{"compound": "CsSb3Te2", "space_group": "Cm, monoclinic", "method": "r2SCAN+rVV10", "calculated Kane energy at the minimum direct band gap [eV]": 2.02}
{"compound": "NbTl3Te4", "space_group": "I-43m, cubic", "method": "r2SCAN+rVV10", "static dielectric constant ε0": 21.4}
{"compound": "1T-PtTe2", "method": "r2SCAN, from the optical spectrum", "Drude plasma energy ħω_p [eV]": 4.29, "measured": "plasma energy = 3.43 eV (in the basal plane, at 10 K, from infrared reflectivity, on a single crystal)"}
{"compound": "Th2N2Se", "space_group": "P-3m1, trigonal", "method": "DFT-r2SCAN", "rigidity modulus [GPa]": 63, "Young's modulus (Y) [GPa]": 162}
{"compound": "Be2Pd2Sr", "space_group": "I4/mmm, tetragonal", "method": "DFT-PBEsol", "magnetic moment per atom [μB/atom]": 0.00}
{"compound": "Sn2BiSe3Br", "space_group": "P4/mmm, tetragonal", "method": "r2SCAN+rVV10", "formation energy per atom [eV atom⁻¹]": -0.38}
{"compound": "MoPdO4", "space_group": "P42/m, tetragonal", "method": "DFT-HSE06", "calculated bandgap [eV]": 2.87}
{"compound": "ZrRu2Be", "space_group": "Fm-3m", "method": "DFT (LDA)", "mass per unit volume [g/cm³]": 9.21, "total density of states (TDOS) at EF [per eV per atom]": 0.99}
{"compound": "K2NiP", "space_group": "Cmcm", "method": "DFT-r2SCAN", "remark": "the magnetic order is undecided", "largest atom-resolved magnetic moment [Bohr magnetons]": 0.75, "magnetization [T]": 0.11, "magnitude of the spin polarization at the Fermi level [%]": 100, "lowest energy among non-FM spin configurations, referenced to FM [meV per magnetic atom]": 0.0}
{"compound": "ZnCsAs", "space_group": "Cmcm, orthorhombic", "method": "r2SCAN+rVV10", "mass per unit volume [g/cm³]": 4.22, "E_coh [eV atom⁻¹]": 2.29}
{"compound": "L10 CdPd", "method": "DFT-r2SCAN", "V/N [Å3/atom]": 16.9, "measured": "volume = 16.64 Å³/atom (diffraction)"}
{"compound": "MgNb2O6", "space_group": "R3", "method": "DFT-HSE06", "calculated bandgap [eV]": 4.93, "measured": "MgNb2O6 (Pbcn): optical gap = 4.2 eV (single crystal, 15 K, optical absorption edge)"}
{"compound": "SrBaSb", "space_group": "I4/mmm, tetragonal", "method": "r2SCAN+rVV10", "mass per unit volume [g/cm³]": 4.77, "formation energy with respect to competing phases [meV/atom]": -10, "E_coh [eV atom⁻¹]": 3.44, "total density of states (TDOS) at EF [per eV per atom]": 0.24}
{"compound": "KTe3", "space_group": "Pmmn, orthorhombic", "method": "r2SCAN+rVV10", "magnetic moment per atom [μB/atom]": 0.00}
{"compound": "Cs2LaIO6", "space_group": "Fm-3m", "method": "DFT-HSE06", "calculated Eg (direct) [eV]": 4.14, "mass per unit volume [g/cm³]": 6.35, "formation energy with respect to competing phases [meV/atom]": 45}
{"compound": "Cd2SiO4", "space_group": "I-4", "method": "a calculation of effective masses (r2SCAN on HSE06's structure, without spin-orbit coupling)", "effective hole mass mh* along the direction of smallest mass [mₑ]": 2.16, "separation ΔE between the top valence band and the next lower band at the hole band edge [eV]": 0.50, "minimum CB to CB+1 separation ΔE_min around the CBM [eV]": 4.30, "minimum VB1–VB2 splitting over states near the VBM [eV]": 0.26}